Pb2OS (space group R-3m, #166) by MACE-MPA-0 (machine-learned potential) -> second-order elastic constant C44 19.92 GPa, Poisson's ratio νH in the Hill approximation 0.437, polycrystalline longitudinal elastic wave velocity vl 3.092 km s⁻¹, isotropic aggregate VS 1.037 km s⁻¹, Debye temperature ΘD from the average sound velocity 124.9 K
HfZrTi2Si8 (space group Amm2), +1% biaxial strain in the (001) plane by PET-OMat-S (machine-learned potential) -> energy relative to the unstrained structure 2.645 meV per atom, mean in-plane normal stress in the tension-positive convention 2.705 GPa
delafossite AgAlO2 (space group R-3m, #166) by DFT (LDA) (remark: without LO-TO splitting) -> highest-frequency Γ mode without LO–TO splitting 718 cm-1 [experiment: highest zone-centre phonon 711 cm⁻¹ (3-layer polytype, powder, Raman)]
ordered Ti0.5Zr0.5S2 (space group P-3m1, #164), (0001) biaxial strain, ε = +2.4% by r²SCAN+D3(BJ) -> unit-cell edge length a 3.633 Å, c 22.73 Å, theoretical density 3.417 g/cm³, average nearest-neighbor distance 2.513 Å, shortest Zr–neighbor distance in the first coordination shell 2.554 Å, distance from Zr to its farthest first-shell neighbor 2.555 Å
ZrTi2Mo3N6 (space group P3m1, #156) by SevenNet-l3i5 (machine-learned potential) (remark: without LO-TO splitting) -> highest-frequency Γ mode without LO–TO splitting 603 cm-1
ordered AlAs0.5Sb0.5 (space group Ima2, #46) by RPBE -> hole effective mass (harmonic mean over directions) 0.225 m₀
Pt2GaSb (space group Pmn21) by vdW-DF-cx (remark: doubtful: it includes the strain energy of another functional's geometry) -> formation energy per atom -0.41 eV atom⁻¹
ordered Sc0.75Al0.25N (space group R-3m, #166) by DFT-PBEsol -> formation energy per atom -1.84 eV atom⁻¹
rock-salt TiC (space group Fm-3m, #225) by DFT-PBEsol -> formation energy per atom -0.91 eV atom⁻¹ [experiment: formation enthalpy -184 kJ/mol]
ordered Si0.5Ge0.5 (space group Pmma, #51) by DFT (r2SCAN) -> isotropic aggregate VS 4.015 km s⁻¹, Debye temperature ΘD from the average sound velocity 475.6 K
CaLa2Cu2O6 (space group I4/mmm, #139) by SevenNet-0 (machine-learned potential) -> lowest optical-branch frequency at the BZ center (negative for an imaginary mode) 29.30 cm-1
La2FeAlO6 (space group P4/mmm, #123), under 12 GPa pressure by PBE+U -> mean density of states in a window of roughly ±0.2 eV centred on EF 0.034 states/eV per atom, spin polarisation near the Fermi level -2.51 %, maximum site-projected spin moment 4.298 Bohr magnetons